First-principles data

TiHfGe2Si2 in C2, No. 5; optB88-vdW; ΔHf: -0.33 eV per atom
Ba2GeO4 (dibarium germanate) in Pnma, No. 62; DFT-PBE (remark: doubtful: it includes the strain energy of another functional's geometry); ΔHf: -2.41 eV per atom
SnGe3Se4 in Cmmm, No. 65; SCAN (remark: doubtful: it includes the strain energy of another functional's geometry); ΔHf: -0.20 eV per atom
CdSnO2 in P4/nmm, No. 129; DFT (LDA); ΔHf: -1.25 eV per atom
NaLuNi6O8 in P1, No. 1; PBE+U; ΔHf: -1.41 eV per atom
Cu3NiAl4 in R3; DFT-PBE; ΔHf: -0.29 eV per atom
LaAgOTe in P3m1, No. 156; r2SCAN+D3(BJ)-ATM; ΔHf: -1.65 eV per atom
NdCrCo3C in P6/mmm; DFT-PBE; ΔHf: -0.04 eV per atom
AuMn2NiO4 in Pmmm, No. 47; DFT (LDA) (remark: doubtful); ΔHf: -0.83 eV per atom
WS3 in P6/mmm; DFT (LDA); ΔHf: -0.23 eV per atom
BaCaNb2O6 in P4/mmm, No. 123; DFT-PBE; ΔHf: -2.81 eV per atom
Ag6GaSb in Pmm2, No. 25; DFT-r2SCAN; ΔHf: 0.04 eV per atom
ScYN2 in C2/m, No. 12; DFT-PBE (remark: doubtful: it includes the strain energy of another functional's geometry); ΔHf: -1.75 eV per atom
GaAl2SbAs2 in I-4m2, No. 119; SevenNet-l3i5 (machine-learned potential); ΔHf: -0.32 eV per atom
Fe4SiO7 in P3, No. 143; PBE+U; ΔHf: -1.97 eV per atom
TaReS2Se2 in P3m1, No. 156; DFT-r2SCAN (remark: doubtful: it includes the strain energy of another functional's geometry); ΔHf: -0.67 eV per atom
Cd2PCl in P3m1, No. 156; DFT (LDA); ΔHf: -0.36 eV per atom
Ga4BAs2Sb3 in R3m, No. 160; PET-MAD-S 1.6 (machine-learned potential); ΔHf: -0.14 eV per atom
InAs in P4/mmm; DFT-PBEsol; ΔHf: 0.15 eV per atom; vs experiment: InAs (F-43m): formation enthalpy -59.99 kJ/mol, or -0.3109 eV/atom (298 K, tin solution calorimetry)
In2GaAlO6 in Cm, No. 8; DFT-PBEsol; ΔHf: -1.99 eV per atom
MgZnSi2O6 in R3, No. 146; DFT-PBE; ΔHf: -2.37 eV per atom
ZnO (zinc monoxide) in P4/mmm, No. 123; vdW-DF-C09 (remark: doubtful: it relaxed to a cell whose proportions differ from the given one's by over 8%); ΔHf: -1.23 eV per atom; vs experiment: ZnO (P63mc): formation enthalpy -83.17 kcal/mol, or -1.803 eV/atom (powder, 298 K, inactive, BET 0.5 m2/g)
SnGe3Se3Te in Pm, No. 6; SCAN (remark: doubtful: it includes the strain energy of another functional's geometry); ΔHf: -0.17 eV per atom
In5Ga2PAs6 in R3m; DFT-PBE (remark: doubtful: it includes the strain energy of another functional's geometry); ΔHf: -0.24 eV per atom
NaLiTaNbO6 in R3; SevenNet-l3i5 (machine-learned potential); ΔHf: -2.55 eV per atom
SnNbGe2 in P-4m2, No. 115; vdW-DF-cx; ΔHf: 0.57 eV per atom
Hg3Al in I4/mmm; DFT-PBE; ΔHf: 0.16 eV per atom
TlCuAl2O4 in P-6m2, No. 187; DFT-PBE; ΔHf: -1.97 eV per atom
TiMo3CN3 in P3m1, No. 156; WC (remark: doubtful: it includes the strain energy of another functional's geometry); ΔHf: -0.65 eV per atom
TaSi5C3Ge3 in Cm; LAK (remark: doubtful: it includes the strain energy of another functional's geometry); ΔHf: 0.29 eV per atom
YFe2ZnP3 in Cmcm; DFT-PBE; ΔHf: -0.52 eV per atom
LaPt5 in P6/mmm, No. 191; DFT-PBE; ΔHf: -0.72 eV per atom